First-principles data

r2SCAN meta-GGA predicts that PbGe8Si3 (#156) (+2.25% shear strain between [1-100] and [11-20]) (remark: without LO-TO splitting) has a highest Γ-point phonon frequency of 390 1/cm. DFT (PBEsol) predicts that SnCdLi2S4 (#121) (remark: without LO-TO splitting) has a highest Γ-point phonon frequency of 383 1/cm. Stillinger-Weber (force field) predicts that CdHg4Se3Te2 (Imm2) (-0.8% biaxial strain in the (001) plane) (remark: without LO-TO splitting) has a highest Γ-point phonon frequency of 234 1/cm. PET-OMat-S+D3(BJ) (machine-learned potential) predicts that In2Ga4AsP3Sb2 (C2) (on the lattice of In2Al4AsP3Sb2) (remark: without LO-TO splitting) has a highest Γ-point phonon frequency of 332 1/cm. HSE06 hybrid DFT gives 2H-AlCuO2 (#194) (+1.6% biaxial strain in the (10-10) plane) (remark: without LO-TO splitting) a highest Γ-point phonon frequency of 849 1/cm. Experiment gives unstrained AlCuO2 (rhombohedral delafossite, R-3m) a highest zone-centre phonon of 767.2 cm⁻¹ (Raman spectroscopy). DFT (PBEsol) predicts that Ge7Si3C4 (R3m) (remark: without LO-TO splitting) has a highest Γ-point phonon frequency of 891 1/cm. r2SCAN meta-GGA predicts that MgHfIrGa (F-43m) (remark: without LO-TO splitting) has a highest Γ-point phonon frequency of 282 1/cm. r2SCAN meta-GGA gives Nb5Ru (P4/mmm) (+1.6% uniaxial strain along [100], other dimensions held) (remark: without LO-TO splitting) a highest Γ-point phonon frequency of 243 1/cm.